Computed values

1T-TiSe2 by optB88-vdW → cell volume per atom 22.6 A^3/atom; vs experimental value: volume 21.80 Å³/atom (diffraction)
TiNbRu2 (No. 123) by LDA → N(E) within ~0.2 eV of EF 0.762 states/eV per atom, average Fermi velocity 3.512 10⁵ m/s
Ga2AlAsSb2 (No. 156) by PBE → a-axis lattice constant 4.299 Å, unit-cell parameter c 10.49 Å, density 4.795 g/cc, average distance from each atom to its closest neighbor 2.588 Å, shortest interatomic contact 2.484 Å
rock-salt SnTe (Fm-3m) by PBEsol → a-axis lattice constant 6.277 Å; vs experimental value: a = 6.28 Å (cubic)
Sn2GeSi (P3m1), neutral Ge vacancy (next to 4 Sn), 32-atom cell by PBE → N(E) within ~0.4 eV of EF 0.262 states/eV per atom
Hf2Ni2Sn (No. 127) by MACE-MPA-0 (machine-learned potential) → formation energy per atom -0.56 eV per atom
Al2GaB3N3P3 (No. 157), (10-10) slab, 9.6 Å slab by r2SCAN → conduction band minimum below the vacuum level 3.34 eV
LaSi2TaO8 (No. 119) by revPBE (remark: doubtful) → electron band mass 2.33 m₀
MnP-type PdSi (Pnma) by PBEsol → a-axis lattice constant 5.544 Å, b-axis lattice constant 3.454 Å, unit-cell parameter c 6.076 Å, density 7.679 g/cc, average distance from each atom to its closest neighbor 2.430 Å, shortest interatomic contact 2.430 Å; vs experimental value: a = 5.599, b = 3.381, c = 6.133 Å (diffraction, on the paper's own axes), density 7.693 g/cm³ (MnP type, X-ray density)
InSb (No. 129), two-dimensional (2D) nanosheet, 3-layer by PBE+D3(BJ) (remark: doubtful: the k-mesh, or the interpolation on it, may be too coarse) → N(E) within ~0.2 eV of EF 0.269 states/eV per atom
TiNbGe2 (Cmmm), (100) surface, 3.6 Å film by LDA (remark: doubtful: it includes the strain energy of another functional's geometry) → γ_surf 2.18 J m-2
ordered Ga0.75Al0.25P (No. 156), neutral Al antisite on the Ga site (AlGa) (site 3 of 3), vs. pure elements, 32 atoms/cell by r2SCAN+D3(BJ) (remark: doubtful: it includes the strain energy of another functional's geometry) → ΔEf -0.47 eV
tetragonal HfO2, Zr replacing Hf (ZrHf), 1 of 8 replaced by MACE-MPA-0 (machine-learned potential) → energy of substitution 0.60 eV
PtCuSn2 (No. 58), (0 1 0) slab, 10.7 Å slab by PBE → N(E) within ~0.2 eV of EF 0.606 states/eV per atom
NaTh3 (No. 221), Zr replacing Na (ZrNa), 1 of 8 replaced by r2SCAN → a-axis lattice constant 5.017 Å, ⟨d⟩ from the doped site to its 12 NNs 3.483 Å, lattice volume change on a per-atom basis -0.431 %
Ta2NbN3 (No. 190), (10-10) slab, 4.5 Å slab by PBE → γ_surf 3.11 J m-2
rutile GeO2 by PBEsol → theoretical VBM–CBM gap 1.57 eV; vs experimental value: band gap 4.68 eV (rutile)
rock-salt CdS (No. 225), Sb replacing S (SbS), 1 of 16 replaced by PET-OMat-S (machine-learned potential) → energy of substitution 2.24 eV
ordered NiGe0.5Si0.5 (No. 26), (0 1 0) slab, 11.2 Å slab by PBE → E_vac − EF 4.41 eV
2H-SnS2, two-dimensional (2D) nanosheet, thickness 1 layer by r2SCAN+D3(BJ) → E_vac − E_VBM 7.07 eV; vs experimental value: SnS2 (P-3m1): ionisation energy 6.44 eV (single crystal, 300 K, slight surface contamination, possible band bending, XPS)
NiCu6 (No. 12), (1 0 0) slab, 8.4 Å slab by PBE (remark: doubtful: the k-mesh, or the interpolation on it, may be too coarse) → N(E) within ~0.2 eV of EF 0.450 states/eV per atom
KFeF3 (I4/mcm), neutral K vacancy, 30-atom cell by r2SCAN → spin polarisation in the vicinity of the Fermi level -100 %, cell spin magnetic moment 25 Bohr magnetons, maximum local spin moment 3.866 Bohr magnetons
B3 AlAs, (1 1 0) slab, 12.2 Å slab by PBE0@PBE → theoretical VBM–CBM gap 2.31 eV; vs experimental value: bulk AlAs (zincblende, F-43m): band gap 2.15 eV (300 K, indirect)
cubic Ag2O, (1 1 1) slab, 5.4 Å slab by PBEsol → average distance from each atom to its closest neighbor 2.046 Å, film thickness t from the outermost nuclear positions 4.179 Å, shortest interatomic contact 2.018 Å